Simulation summary

We ran DFT (PBE) on α-Pt$_2$Si (external pressure of 5 GPa) and found that its a-axis length is 3.941 Å, its cell parameter along the c axis is 5.948 Å, its mass density is 15.04 g/cm3, its average nearest-neighbor distance is 2.468 Å, its smallest first-neighbour distance of platinum is 2.468 Å and its longest Pt–neighbour distance in the first coordination sphere is 2.974 Å. When Pt2Si (I4/mmm) at ambient pressure is measured, a = 3.933, c = 5.91 Å and the density is 16.268 g/cm³ (X-ray).
When ordered In$_{0.375}$Ga$_{0.625}$P (P3m1, #156) is calculated with GFN1-xTB (tight binding), the volume per atom is 23.6 A^3/atom.
When HgMg$_2$SeTe$_2$ (I-4m2, #119) is calculated with PBEsol+D3(BJ), the harmonic mean of the directional hole effective masses is 0.260 m_e, the Voigt–Reuss–Hill shear modulus is 11.01 GPa, the isotropic Young's modulus in the Voigt–Reuss–Hill (VRH) scheme is 30.47 GPa, the elastic stiffness c11 is 66.67 GPa and the elastic stiffness c12 is 34.47 GPa.
We ran DFT (PBE) on NaLiTa$_2$O$_4$ (P-3m1, #164) (+0.8% (0001) biaxial strain) and found that its a-axis length is 2.965 Å, its cell parameter along the c axis is 11.13 Å, its mass density is 8.936 g/cm3, its average nearest-neighbor distance is 2.182 Å, its smallest first-neighbour distance of tantalum is 2.164 Å and its longest Ta–neighbour distance in the first coordination sphere is 2.168 Å.
When Cu$_2$ZnSnS$_4$ (I-42m, #121) (+1.6% axial strain in the [001] direction) is calculated with DFT (PBEsol), the volume per atom is 19.6 A^3/atom. In the lab, unstrained Cu2ZnSnS4 (I-4) shows a volume of 20.02 Å³/atom (293 K, diffraction).
When ordered Ta$_{0.75}$Nb$_{0.25}$C (Cmmm, #65) is calculated with DFT (PBE), the a-axis length is 6.341 Å, the lattice constant b is 8.949 Å, the cell parameter along the c axis is 3.169 Å, the mass density is 12.63 g/cm3, the average nearest-neighbor distance is 2.233 Å and the smallest first-neighbour distance of carbon is 2.227 Å.
When Y9Co2As4 (P4/mbm) is calculated with DFT (PBE), the volume per atom is 23.4 A^3/atom.
When RuCu2Al6 (I4/mmm) is calculated with r2SCAN meta-GGA (remark: doubtful: it includes the strain energy of another functional's geometry), the heat of formation is -0.25 eV atom⁻¹.